Calculated properties

1. Mg2SiSe6S, sheet, -0.75% biaxial strain in its plane: PET-OMat-S (machine-learned potential) (remark: doubtful: the cells may differ in a second way, such as a distortion that only some of them made, so their differences needn't come from the stated change) energy relative to the unstrained cell 26.23 meV/atom, mean in-plane stress, positive in tension 1.981 N/m
2. orthorhombic Sn<sub>3</sub>MgO<sub>4</sub> (Amm2, No. 38): PBEsol (remark: doubtful) hole mass (harmonic mean over directions) 0.985 m_e
3. tetragonal SnHfO<sub>4</sub> (P-42<sub>1</sub>m, No. 113): SevenNet-0 (machine-learned potential) formation energy -2.61 eV/atom
4. cubic perovskite ZrSrO<sub>3</sub>: PBEsol mean electron effective mass 0.49 m_e
5. rhombohedral Co<sub>4</sub>GeSi<sub>3</sub> (R3, No. 146), [11-20] axis strained by +2%, remaining dimensions unchanged: MACE-MPA-0+D3(BJ) (machine-learned potential) energy relative to the unstrained cell 5.740 meV/atom, uniaxial stress, positive in tension 8.217 GPa
6. LiScHfZrO6 (I-4): SevenNet-l3i5 (machine-learned potential) volume 12.7 Å³/atom
7. tetragonal Al<sub>5</sub>Sb<sub>4</sub>As (I-4, No. 82): PBEsol elastic constant C13 42.77 GPa, elastic constant C33 85.23 GPa, elastic constant C44 39.31 GPa, Poisson's ratio (Hill average) 0.272, Vickers hardness (empirical estimate) 4.632 GPa, longitudinal speed of sound in a polycrystal 4.845 km/s
8. PdNi5 (R32), spins ferromagnetic: PBEsol net magnetic moment 0.63 μB/atom
9. orthorhombic Sn<sub>2</sub>Cs<sub>2</sub>Cl<sub>3</sub>Br<sub>3</sub> (Pmm2, No. 25), +2.4% (001) biaxial strain: r²SCAN hole mass (harmonic mean over directions) 0.181 m_e, energy relative to the unstrained cell 3.580 meV/atom, mean in-plane stress, positive in tension 0.592 GPa
10. hexagonal AlNb<sub>4</sub>C<sub>3</sub> (P6<sub>3</sub>/mmc, No. 194), [1-100] axis strained by +1.5%, remaining dimensions unchanged: PBEsol density of states within about 0.4 eV of the Fermi level 0.291 states/eV per atom, energy relative to the unstrained cell 3.752 meV/atom, uniaxial stress, positive in tension 6.443 GPa
11. Cu<sub>2</sub>Sb<sub>2</sub>Se<sub>5</sub>, atomically thin sheet, in-plane ε<sub>xx</sub> = ε<sub>yy</sub> = +2%: LDA density of states within about 0.2 eV of the Fermi level 0.676 states/eV per atom
12. MnPTe3 (C2): LDA+U net magnetic moment 0.02 μB/atom
13. GeC (P63/mmc): PET-OMAD-S+D3(BJ) (machine-learned potential) volume 17.2 Å³/atom
14. orthorhombic NiRuGe<sub>2</sub> (Pmn2<sub>1</sub>, No. 31), -2% (010) biaxial strain: r²SCAN volume 13.8 Å³/atom
15. trigonal Ga<sub>2</sub>TeSe (P-3m1, No. 164), under uniaxial strain of -1.5% in the [1-100] direction: PBE0 calculated band gap 1.76 eV; vs measured: GaTe0.5Se0.5 (alloy, monoclinic, C2/m): band gap 1.8 eV (nanostructure, photoluminescence)
16. hcp Tl, biaxially strained by +1% in the (0001) plane, cell otherwise fixed: PBEsol calculated band gap 0.00 eV; vs measured: unstrained Tl (P63/mmc): band gap 0 eV (a metal, no gap)
17. tetragonal InLiTe<sub>2</sub> (P-4m2, No. 115): revPBE mean electron effective mass 0.14 m_e
18. PdCd2 (I4/mcm): SevenNet-0 (machine-learned potential) elastic constant C44 16.86 GPa, Poisson's ratio (Hill average) 0.424
19. trigonal ZnPbSe<sub>2</sub> (P3m1, No. 156): rev-vdW-DF2 volume 26.3 Å³/atom
20. tetragonal Ga<sub>2</sub>Na (I4/mmm, No. 139): r²SCAN volume 19.5 Å³/atom
21. MnP-type NiSi (Pnma): PBE lattice constant a 5.198 Å, lattice constant b 3.338 Å, lattice constant c 5.637 Å, density 5.893 g/cm³, mean distance to the nearest neighbour 2.288 Å, shortest distance from Si to its first shell of neighbours 2.288 Å; vs measured: a = 5.18, b = 3.34, c = 5.62 Å (diffraction, on the paper's own axes), density 5.92 g/cm³
22. tetragonal AgAsO<sub>2</sub> (P4mm, No. 99), lattice parameters set to AgSbO<sub>2</sub> values: PBE+D3(BJ) mean Fermi velocity 2.349 10⁵ m/s
23. wurtzite InP (P6<sub>3</sub>mc, No. 186): GFN1-xTB (tight binding) shear modulus (Hill average) 25.65 GPa, Young's modulus (Hill average) 68.31 GPa, elastic constant C11 103.6 GPa, elastic constant C12 51.75 GPa, elastic constant C13 43.17 GPa, elastic constant C33 126.6 GPa; vs measured: InP (F-43m): Young's modulus 89 GPa; InP (zincblende, F-43m): shear modulus 36.5 GPa (isotropic polycrystal average)
24. trigonal HfSi<sub>3</sub>C<sub>4</sub> (P3m1, No. 156), at 10 gigapascals: r²SCAN calculated band gap 1.13 eV
25. β-Mo<sub>2</sub>N, under uniaxial strain of -0.75% in the [100] direction: PBEsol lattice constant c 7.976 Å, density 9.744 g/cm³, mean distance to the nearest neighbour 2.074 Å, shortest distance from N to its first shell of neighbours 2.073 Å, longest distance from N to its first shell of neighbours 2.108 Å, mean transverse strain 0.187 %; vs measured: unstrained Mo2N (tetragonal, I41/amd): a = 4.2, c = 8.01 Å; unstrained Mo2N (β, tetragonal, I41/amd): density 9.3 g/cm³
26. MnPtAgSn (F-43m), on the lattice of MnPtAgGe: PBE net magnetic moment 0.98 μB/atom
27. orthorhombic CsHClF (Ima2, No. 46): HSE06@PBE calculated smallest direct gap 6.636 eV
28. monoclinic NbAs<sub>2</sub> (C2/m, No. 12), [100] axis strained by +1%, remaining dimensions unchanged: PET-OMat-S+D3(BJ) (machine-learned potential) energy relative to the unstrained cell 1.552 meV/atom, uniaxial stress, positive in tension 2.742 GPa
29. rhombohedral NaNO<sub>3</sub> (R32, No. 155): LDA volume 11.8 Å³/atom; vs measured: NaNO3 (R-3c): volume 12.50 Å³/atom (diffraction)
30. Heusler Pd<sub>2</sub>LiGe (Fm-3m, No. 225): PBEsol volume 13.5 Å³/atom
31. rhombohedral ZnCdSe<sub>2</sub> (R3m, No. 160): PBEsol energy relative to the P-4m2 structure 11.18 meV/atom
32. orthorhombic Co<sub>3</sub>Fe<sub>3</sub>Mn<sub>2</sub> (Pmm2, No. 25): PBEsol (remark: doubtful) density of states within about 0.2 eV of the Fermi level 1.223 states/eV per atom, spin polarisation near the Fermi level 20.04 %, largest spin moment on one atom 1.545 μB